Calculated properties

* Fe3Al2Si3 (P-1): PBE0 calculated band-gap energy 1.69 eV; vs experiment: band gap 0.18 eV (polycrystal, Arrhenius plot of resistivity)